Simulation summary

PBEsol run on fluorite titania finished: bulk elastic modulus = 274 GPa [experiment: TiO2 (rutile, P42/mnm): bulk modulus 216 GPa (298 K)]
PET-OMAD-S (machine-learned potential) run on Ga5P2As2Sb (space group R3m) finished: bulk elastic modulus = 65 GPa
PET-OMAD-S (machine-learned potential) run on Mo2RuCuAl8 (space group Pmm2) finished: bulk elastic modulus = 110 GPa
EAM (force field) run on Fe2CoPd (space group P4/mmm) finished: bulk elastic modulus = 157 GPa
r2SCAN run on Cu2GaInO4 (space group P-3m1) finished: bulk elastic modulus = 152 GPa
PET-OMAD-S (machine-learned potential) run on Sc3B2N5 (space group C2/m) finished: bulk elastic modulus = 146 GPa
MACE-MPA-0 (machine-learned potential) run on CdV2Se4 (space group Fd-3m) finished: bulk elastic modulus = 67 GPa
SevenNet-l3i5 (machine-learned potential) run on PbNbO3 (space group Pm-3m) finished: bulk elastic modulus = 165 GPa
MACE-MPA-0 (machine-learned potential) run on AlGaN2 (space group R-3m) finished: bulk elastic modulus = 222 GPa
PBEsol run on scheelite-type PWO finished: bulk elastic modulus = 75 GPa [experiment: bulk modulus 67 GPa]
PET-OMat-S (machine-learned potential) run on B2NP (space group Cm) finished: bulk elastic modulus = 177 GPa
PBEsol run on strontium aluminum tantalate (Sr2AlTaO6) (space group P4/mmm), lattice fixed to that of Ba2AlTaO6 finished: bulk elastic modulus = 139 GPa
PBE run on GaAlAsSb (space group R3m) finished: bulk elastic modulus = 55 GPa
r2SCAN run on cuprite (copper(I) oxide) finished: bulk elastic modulus = 126 GPa [experiment: bulk modulus 112 GPa (cuprite, simple cubic, quoted earlier experiment)]
PET-OMat-S (machine-learned potential) run on Nb3CoNi4Si4 (space group Pm) finished: bulk elastic modulus = 195 GPa
PBE run on nickel diarsenide (NiAs2) (space group Fm-3m) finished: bulk elastic modulus = 118 GPa
PBE run on Ga3PAsSb (space group Imm2) finished: bulk elastic modulus = 58 GPa
PBE run on PbAs2O6 (space group P-31m) finished: bulk elastic modulus = 112 GPa
PET-OMat-S+D3(BJ) (machine-learned potential) run on TiSn2S6 (space group P-3m1) finished: bulk elastic modulus = 37 GPa
PET-OMat-S (machine-learned potential) run on WGa4 (space group Immm) finished: bulk elastic modulus = 108 GPa
SevenNet-0 (machine-learned potential) run on Ba3Cd3SiGe2 (space group R32) finished: bulk elastic modulus = 41 GPa
rigid-ion Morse (force field) run on Ba2SnZrO6 (space group P4/mmm) finished: bulk elastic modulus = 167 GPa
PBE run on Sc2InN3 (space group Immm) finished: bulk elastic modulus = 184 GPa
revPBE+D3(BJ) run on SnSi3C2Ge2 (space group P3m1) finished: bulk elastic modulus = 93 GPa